AgI (#185)
functional: r2SCAN+rVV10
bulk modulus: 20 GPa
experiment: AgI (P63mc): bulk modulus 24 GPa (295 K)